First-principles data

Formula & Symmetry & Functional & Remark & Result & experimental value \\
\hline
Hg$_4$Se$_3$Te & P3m1, trigonal & r2SCAN+D3(BJ)-ATM & - & formation energy -0.2 eV/atom & - \\
hexagonal diamond Si & - & DFT-PBE & - & volume 20 Å³/atom & Si (Fd-3m): volume = 20.02 Å³/atom (diffraction) \\
C15 MgZn$_2$ & Fd$\bar{3}$m, cubic & DFT (r2SCAN) & - & lowest optical phonon at the zone centre (negative if imaginary) 85.25 cm⁻¹ & - \\
Zr2V3N5 & R-3m & DFT-PBE & - & volume 10 Å³/atom & - \\
Mo & Fm-3m & DFT (LDA) & doubtful: the cell is unstable against strain in DFT & elastic constant C11 139.3 GPa; elastic constant C12 332.7 GPa; elastic constant C44 7.33 GPa & - \\
Mn2BiCl & P4mm & HSEsol & - & largest spin moment on one atom 4.100 μB & - \\
SnGeSi$_2$O$_8$ & C2, monoclinic & SevenNet-0 (machine-learned potential) & without LO-TO splitting & highest zone-center phonon 1050 cm-1 & - \\
GaAl$_7$As$_8$ & P$\bar{4}$m2, tetragonal & DFT-PBEsol & - & static dielectric constant 12 & - \\